Rb2PdC2 (rubidium palladium carbide) [No. 164] by GGA-PBEsol (remark: without LO-TO splitting) => top optical phonon 1823 cm⁻¹ [measured: highest zone-centre phonon = 1842 cm⁻¹ (powder, Raman)]
calcium monoselenide [No. 194] by GGA-PBEsol (remark: without LO-TO splitting) => top optical phonon 207 cm⁻¹ [measured: CaSe (Fm-3m): highest zone-centre phonon = 168 cm⁻¹ (single crystal, infrared reflection)]
CaCN2 [R-3m], +1.5% biaxial strain in the (0001) plane, other dimensions held by PET-MAD-S 1.6 (machine-learned potential) (remark: without LO-TO splitting) => top optical phonon 1986 cm⁻¹ [measured: unstrained CaCN2 (R-3m): highest zone-centre phonon = 2031 cm⁻¹ (powder, IR absorption)]
BAlP2 [No. 115] by GGA-PBEsol (remark: without LO-TO splitting) => top optical phonon 666 cm⁻¹
α-titanium [No. 194], -3.6% biaxial strain in the (0001) plane by GFN1-xTB (tight binding) (remark: without LO-TO splitting) => top optical phonon 305 cm⁻¹
RbCl [Pm-3m], on the lattice of CsCl by GGA-PBE (remark: without LO-TO splitting) => top optical phonon 36 cm⁻¹ [measured: RbCl (Fm-3m): highest zone-centre phonon = 118 cm⁻¹ (film, far-infrared transmission)]
fluorite-type scandium(II) hydride by GGA-PBEsol (remark: without LO-TO splitting) => top optical phonon 1210 cm⁻¹
zinc-blende AlAs [F-43m], +0.75% biaxial strain in the (110) plane by GFN1-xTB (tight binding) (remark: without LO-TO splitting) => top optical phonon 333 cm⁻¹ [measured: unstrained AlAs (zinc blende, F-43m): highest zone-centre phonon = 363 cm⁻¹ (Raman)]
K4ZnP2 [R-3m] by PET-OMAD-S (machine-learned potential) (remark: without LO-TO splitting) => top optical phonon 416 cm⁻¹ [measured: highest zone-centre phonon = 415 cm⁻¹ (powder, far-infrared absorption)]
tetragonal strontium disilicide by GGA-PBEsol (remark: without LO-TO splitting) => top optical phonon 436 cm⁻¹
RbInTe2 [I4/mcm] by PET-OMAD-S (machine-learned potential) (remark: without LO-TO splitting) => top optical phonon 182 cm⁻¹
ordered AlSb0.5P0.5 [No. 166] by PET-OMAD-S (machine-learned potential) (remark: without LO-TO splitting) => top optical phonon 310 cm⁻¹
hexagonal magnesium diboride by GGA-PBEsol (remark: without LO-TO splitting) => top optical phonon 692 cm⁻¹
NbWMo2 [Fm-3m] by GGA-PBE (remark: without LO-TO splitting) => top optical phonon 243 cm⁻¹
B2NP [No. 8] by GFN1-xTB (tight binding) (remark: without LO-TO splitting) => top optical phonon 994 cm⁻¹
rock-salt ZrC [Fm-3m] by GGA-PBEsol (remark: without LO-TO splitting) => top optical phonon 440 cm⁻¹ [measured: zone-centre TO phonon = 13 THz, or 434 cm⁻¹ (zone-centre optical mode, TO and LO not distinguished)]
lithium azide [No. 166] by SevenNet-l3i5+D3(BJ) (machine-learned potential) (remark: without LO-TO splitting) => top optical phonon 2270 cm⁻¹ [measured: LiN3 (C2/m): highest zone-centre phonon = 2092 cm⁻¹ (infrared-active asymmetric azide stretch)]
ordered AlP0.5As0.5 [No. 166] by r²SCAN (remark: without LO-TO splitting) => top optical phonon 332 cm⁻¹
CaPd2Si2 [I4/mmm] by PET-OMAD-S (machine-learned potential) (remark: without LO-TO splitting) => top optical phonon 384 cm⁻¹
L12 Ag3In by GGA-PBEsol (remark: without LO-TO splitting) => top optical phonon 158 cm⁻¹
SnGe4C [I-4m2] by PET-OMAD-S (machine-learned potential) (remark: without LO-TO splitting) => top optical phonon 491 cm⁻¹
Ga3P2Sb [No. 119] by GGA-PBEsol (remark: without LO-TO splitting) => top optical phonon 343 cm⁻¹ [measured: Ga3P2Sb (alloy, F-43m): highest zone-centre phonon = 335 cm⁻¹ (film, Raman scattering)]
B2 CoAl [Pm-3m], at 12 GPa by GGA-PBE (remark: without LO-TO splitting) => top optical phonon 363 cm⁻¹
CsCl-type LiAg [Pm-3m] by PET-OMat-S (machine-learned potential) (remark: without LO-TO splitting) => top optical phonon 307 cm⁻¹
Au-Ga compound AuGa2 [No. 225] by WC (remark: without LO-TO splitting) => top optical phonon 151 cm⁻¹
K4ZnAs2 (potassium zinc arsenide) [No. 166] by LDA (remark: without LO-TO splitting) => top optical phonon 337 cm⁻¹
KO3Br [No. 160] by GGA-PBEsol (remark: without LO-TO splitting) => top optical phonon 770 cm⁻¹
ordered Sc0.25Ga0.25Al0.5N [No. 99] by PET-MAD-S 1.6 (machine-learned potential) (remark: without LO-TO splitting) => top optical phonon 779 cm⁻¹
α-dilithium oxide by GGA-PBEsol (remark: without LO-TO splitting) => top optical phonon 539 cm⁻¹ [measured: highest zone-centre phonon = 520 cm⁻¹ (antifluorite, powder, Raman spectroscopy)]
niobium diarsenide [No. 12] by GGA-PBEsol (remark: without LO-TO splitting) => top optical phonon 296 cm⁻¹ [measured: highest zone-centre phonon = 300 cm⁻¹ (monoclinic, single crystal, 10 K, polarized Raman scattering)]
ilmenite magnesium metastannate by PET-OMAD-S (machine-learned potential) (remark: without LO-TO splitting) => top optical phonon 610 cm⁻¹
Ta-Mo compound TaMo2 [No. 139] by EAM (force field) (remark: without LO-TO splitting) => top optical phonon 226 cm⁻¹